Compound & Symmetry & Case & Functional & Remark & Result & experiment \\
\hline
CuAuSn6 & R-3 & - & hybrid DFT (HSE06) & - & energy of formation 0.07 eV per atom & - \\
Hf3PdO & Cmcm & - & PET-OMat-S (machine-learned potential) & - & shear modulus (Hill average) 64.95 GPa; Young's modulus (Hill average) 171.7 GPa; Poisson's ratio (Hill average) 0.322; longitudinal speed of sound in a polycrystal 4.333 km/s; transverse speed of sound in a polycrystal 2.222 km/s; elastic Debye temperature 290.4 K & - \\
NiAgCu5 & R3m & - & DFT-PBEsol & - & volume 12.0 Å³ per atom & - \\
SrMgAg5 & I-4m2 & +1% biaxial strain in the (001) plane, other dimensions held & AM05 & - & density of states within about 0.2 eV of the Fermi level 0.389 states/eV per atom & - \\
RuPt6Ni & P4/mmm & - & hybrid DFT (HSE06) & - & net moment 0.79 μB per atom & - \\
Cs2LiIrO6 & Fm-3m & - & DFT-PBEsol & - & elastic constant C11 43.82 GPa; elastic constant C12 45.37 GPa; elastic constant C44 35.24 GPa & - \\
VCo2Ga & Pm-3m & - & PET-OMat-S (machine-learned potential) & - & transverse speed of sound in a polycrystal 3.301 km/s; elastic Debye temperature 476.8 K & - \\
EuMg5 & P6/mmm & - & hybrid DFT (HSE06) & - & net moment 1.21 μB per atom & - \\
PtTaF6 & Fm-3m & - & DFT (r2SCAN) & - & density of states within about 0.2 eV of the Fermi level 1.030 states/eV per atom & - \\
Cu2ZnPbS4 & P-42m & - & PET-OMAD-S (machine-learned potential) & - & bulk modulus 69 GPa & - \\
ordered RbAu3Sn0.5Ge0.5 & R3m & - & DFT (r2SCAN) & - & median energy of the optical transitions 1.505 eV & - \\
zincblende boron monophosphide & - & - & DFT-PBEsol & - & volume 11.5 Å³ per atom & volume = 11.68 Å³/atom (diffraction) \\
ordered In0.5Ga2.5BP4 & R3m & -1.6% uniaxial strain along [0001] & hybrid DFT (HSE06) & - & computed smallest direct gap 0.787 eV & - \\
Pb7SnSe8 & Fm-3m & +0.5% biaxial strain in the (001) plane & DFT (r2SCAN) & - & energy relative to the unstrained cell 0.572 meV/atom; mean in-plane stress, positive in tension 0.674 GPa & - \\
MgRhCo2C & P4/mmm & +2.25% biaxial strain in the (001) plane, other dimensions held & PBEsol+DMFT & - & largest lasting moment of a d shell in the paramagnet 0.540 μB; largest instantaneous moment of a d shell 1.485 μB; mass enhancement of the quasiparticles 2.267 & - \\
dimorphite (tetraarsenic trisulfide) & - & +0.5% biaxial strain in the (001) plane & r²SCAN+D3(BJ) & - & hole mass (harmonic mean over directions) 2.400 m_e & - \\
Ba2Fe2O7 & Fd-3m & - & PBEsol+DMFT & - & largest lasting moment of a d shell in the paramagnet 3.119 μB; largest instantaneous moment of a d shell 3.365 μB & - \\
RbCaSbCl6 & P312 & - & PET-OMat-S (machine-learned potential) & - & volume 35.4 Å³ per atom & - \\
lutetium polonide & P63/mmc & - & WC & - & energy of formation -0.70 eV per atom & - \\
YCrFeCoC & Pmmm & -1.5% biaxial strain in the (001) plane & optPBE-vdW & - & density of states within about 0.2 eV of the Fermi level 0.835 states/eV per atom; spin polarisation near the Fermi level -17.50 %; largest spin moment on one atom 1.337 μB & - \\
strontium dibromide & P63/mmc & - & hybrid DFT (HSE06) & - & energy of formation -2.18 eV per atom & SrBr2 (P4/n): formation enthalpy = -715.9 kJ/mol (298 K) \\
TiAgCuAl & F-43m & - & DFT (LDA) & - & density of states within about 0.2 eV of the Fermi level 0.482 states/eV per atom; mean Fermi velocity 4.444 10⁵ m/s & - \\
La4PdO7 & C2/m & - & r²SCAN0 & - & computed band gap 3.23 eV & - \\
Ce2Co2TiGeH2 & P4mm & - & SevenNet-l3i5 (machine-learned potential) & without LO-TO splitting & top optical phonon 824 cm⁻¹ & - \\